DFT results

| Crystal | Space group | System | Functional | Remark | Result | expt. |
|---|---|---|---|---|---|---|
| AsNbO₄ | Pc | - | DFT-r2SCAN | - | calculated largest energy gap near the Fermi level 2.369 eV; calculated ε(lowest unoccupied) − ε(highest occupied) 2.369 eV | - |
| Ta₇Cr | R3̄m | - | HISS | - | density of electronic states g(E) within roughly 0.4 eV on either side of the Fermi level 0.960 states/eV per atom | - |
| Bi2O2Se | C2/c | (100) surface, 16.5 Å film | HISS+SOC | - | calculated minimum direct energy gap 2.185 eV | - |
| TaSe₂ | P6̄m2 | Ga(Ta) (site 1 of 3), 25% Ga doping | optB88-vdW | - | density of electronic states g(E) within roughly 0.4 eV on either side of the Fermi level 0.658 states/eV per atom | - |
| Ta₂Au | P1̄ | - | r2SCAN+SOC | - | calculated electronic band gap 0.00 eV | - |
| Ta2CoSi2 | C2/m | (100) surface, 16.8 Å film | DFT-r2SCAN | - | surface energy σ 2.66 J m⁻² | - |
| CaSn₄Se₅ | Immm | neutral V(Se) (site 1 of 3), relative to the pure elements, supercell of 30 atoms | DFT (LDA) | - | formation energy E_f 2.79 eV | - |
| Cu₅Si | P6̄2m | (101̄0) surface, 7.6 Å slab | HSE12s | - | calculated electronic band gap 0.00 eV | - |
| CsSnSb | P6₃mc | (112̄0) surface, 4.5 Å slab | HSE12s | - | calculated minimum direct energy gap 1.264 eV | - |
| K₂HgGeI₆ | R3 | Bi(Hg), 1/4 substitution | DFT-PBEsol | - | total magnetization of the cell 1 μB; maximum atom-resolved spin moment 0.334 μB | - |
| antifluorite Mg₂Si | - | (311) surface, 5.7 Å slab | HSE12s | - | calculated electronic band gap 0.00 eV | bulk Mg2Si (Fm-3m): band gap 0.78 eV (optical indirect gap) |
| Sr₂MgIn₂ | P4/mbm | Sn(In), 1/12 substitution | SOGGA | - | density of electronic states g(E) within roughly 0.4 eV on either side of the Fermi level 0.827 states/eV per atom | - |
| TiPdAl | P63/mmc | - | EAM (force field) | - | G_Hill 25.81 GPa; Hill Young's modulus E_H 70.85 GPa; elastic stiffness constant C11 142.4 GPa; elastic stiffness constant C12 80.08 GPa; elastic stiffness constant C13 51.51 GPa; elastic stiffness constant C33 182.2 GPa | - |
| SrGa₂Si₂ | P3̄m1 | (112̄0) surface, 4.2 Å slab | DFT-PBEsol | - | EA 3.54 eV | - |
| K₂TlPO₄ | Imm2 | - | SCAN+rVV10 | doubtful: it includes the strain energy of another functional's geometry | formation energy from the elements -2.21 eV/atom | - |
| BaBePH | P3m1 | - | DFT-PBEsol | - | Debye temperature (elastic) 422.6 K | - |
| wurtzite-derived BeSiN₂ | - | (100) surface, 12.4 Å slab | BEEF-vdW | - | ionization potential (IP) 6.00 eV | - |
| SrCoSi | P4/nmm | - | DFT-PBEsol | - | softest optical mode frequency at q = 0 (negative if unstable) 95.35 cm-1 | - |
| ScPdZn4 | F-43m | neutral Pd-on-Sc antisite, 24-atom cell | r2SCAN+SOC | doubtful | density of electronic states g(E) within roughly 0.4 eV on either side of the Fermi level 0.401 states/eV per atom | - |
| RuCoCu₂Al₆ | P3m1 | neutral Al(Ru), relative to the pure elements, supercell of 40 atoms | DFT-r2SCAN | - | formation energy E_f 1.60 eV | - |
| Cu3PSe4 | Pmn21 | S substituting for Se (site 3 of 3), 1 in 16 | DFT (LDA) | - | calculated ε(lowest unoccupied) − ε(highest occupied) 0.000 eV | - |
| ScAlNb₂O₈ | Cm | neutral Nbᵢ, relative to the pure elements, supercell of 36 atoms | DFT-PBEsol | - | formation energy E_f 2.47 eV | - |
| YPd₂Au₈ | - | (100) surface slab, thickness ≈ 7 Å, indices referred to the ordered cell, Cu substituted for the outermost Au | DFT-r2SCAN | doubtful | density of electronic states g(E) within roughly 0.2 eV on either side of the Fermi level 0.391 states/eV per atom | - |
| Ca₂CdO₃ | P3̄m1 | Cl(O) (next to 3 Ca and 3 Cd), 1/12 substitution | ωB97X | doubtful | total magnetization of the cell 0.500 μB; maximum atom-resolved spin moment 0.062 μB | - |